compound & symmetry & system & theory & remark & result & lab value \\
\hline
double perovskite La₂ZnPtO₆ & - & - & r2SCAN meta-GGA & - & modulus of elasticity in shear 55 GPa; Young's modulus 148 GPa & - \\
AgAlTeSe & No. 24 & - & r2SCAN meta-GGA & - & volume per atom 28 Å³/atom & - \\
Ca₂PF & No. 166 & (10-17) slab & r2SCAN meta-GGA & - & specific surface energy 0.2 J m⁻² & - \\
AgWO₄ & No. 2 & - & r2SCAN+U & - & modulus of elasticity in shear 40 GPa; Young's modulus 105 GPa & - \\
wolframite-type MnMoO₄ & - & - & HSE06 hybrid DFT & - & calculated bandgap energy 2.8 eV & - \\
In₂Ga₄O₉ & No. 165 & - & r2SCAN meta-GGA & - & E_f -2.0 eV per atom & - \\
YAlSe₃ & No. 6 & - & r2SCAN+rVV10 & - & magnetic moment per atom 0.0 μB per atom & - \\
Fe₅Pd₇ & No. 123 & - & r2SCAN meta-GGA & - & calculated bandgap energy 0.0 eV & - \\
AgZn3GaS5 & P1 & - & derived from DFT (r2SCAN) & - & r²SCAN bandgap before the G₀W₀ correction 2.22 eV & - \\
ZrCoSn & No. 189 & - & r2SCAN meta-GGA & - & maximum on-site magnetic moment 1.33 μB; magnetization 0.00 T; magnitude of the spin polarisation P at the Fermi energy 0.00 %; lowest energy among non-FM spin configurations, referenced to FM -90 meV per magnetic atom & - \\
HfV2O6 & Pbcn & bands: r2scan, kelvin: 600 & r2SCAN+DMFT on the frontier bands at 600 K, paramagnetic & - & paramagnetic bandgap E_g from DMFT in the frontier-band subspace 1.54 eV; long-lived local moment from DMFT on the frontier bands 1 μB & - \\
CaH4As2O8 & P-1 & - & r2SCAN+rVV10 & - & E_f -1.6 eV per atom & - \\
ZrAsS & No. 129 & (101) slab & r2SCAN+rVV10 & - & specific surface energy 0.9 J m⁻² & - \\
Zr4C3N & R-3m & - & r2SCAN meta-GGA & - & D_calc 6.70 g/cm^3; energy relative to competing phases 7 meV/atom; cohesive energy (E_coh) 7.58 eV per atom; electronic density of states at the Fermi level N(E_F) 0.14 per eV per atom & - \\
V₃Ga₂N & No. 213 & - & r2SCAN meta-GGA & - & modulus of elasticity in shear 122 GPa; Young's modulus 309 GPa & - \\
In₂SnBi₂ & No. 12 & - & r2SCAN+rVV10 & - & E_f 0.1 eV per atom & - \\
chalcopyrite CuBSe₂ & - & - & r2SCAN meta-GGA & - & compression modulus 98 GPa & - \\
chalcopyrite LiInSe2 & I-42d & - & HSE06 hybrid DFT & - & calculated bandgap energy 2.6 eV & LiInSe2 (Pna21): band gap 2.83 eV (300 K, UV-vis-NIR transmission) \\
antiperovskite Mn3SnN & Pm-3m & - & r2SCAN meta-GGA & the magnetic order is undecided & magnetic moment per atom 0.0 μB per atom & saturation moment per atom 0.396 μB (perovskite, ferromagnetic, per Mn atom) \\
YCoC & No. 131 & - & r2SCAN meta-GGA & - & modulus of elasticity in shear 68 GPa; Young's modulus 175 GPa & - \\
Bi2NiO6 & P42/mnm & - & DFT (HSE06) & - & HSE06 band gap before the G0W0 quasiparticle correction 0.63 eV & - \\
zinc blende CuBr & - & - & r2SCAN+rVV10 & - & volume per atom 22 Å³/atom & volume 23.03 Å³/atom (diffraction) \\
Ti₃Co₅ & No. 229 & - & r2SCAN meta-GGA & - & E_f -0.2 eV per atom & - \\
VSbO₅ & No. 15 & - & r2SCAN+U & - & E_f -1.9 eV per atom & - \\
quadruple perovskite NdCu₃Fe₄O₁₂ & - & - & r2SCAN+U & - & modulus of elasticity in shear 103 GPa; Young's modulus 266 GPa & - \\
TiIrO4 & Cmmm & - & r2SCAN meta-GGA & - & magnetic moment per atom 0.0 μB per atom & - \\
MnFe₃Al & No. 14 & (010) slab, differently terminated & r2SCAN meta-GGA & - & specific surface energy 2.1 J m⁻² & - \\
L10 MnIr & No. 123 & (110) slab & r2SCAN meta-GGA & - & specific surface energy 2.8 J m⁻² & - \\
ZrCl₄ & No. 13 & (121) slab & r2SCAN+rVV10 & - & specific surface energy 0.2 J m⁻² & - \\
BaAlGe₅O₂N₇ & No. 1 & (001) slab & r2SCAN meta-GGA & may be polar & specific surface energy 1.5 J m⁻² & - \\
rock-salt LuSe & Fm-3m & - & r2SCAN meta-GGA & - & E_f -1.8 eV per atom & - \\
TmTiGe & No. 129 & - & r2SCAN meta-GGA & - & modulus of elasticity in shear 63 GPa; Young's modulus 156 GPa & - \\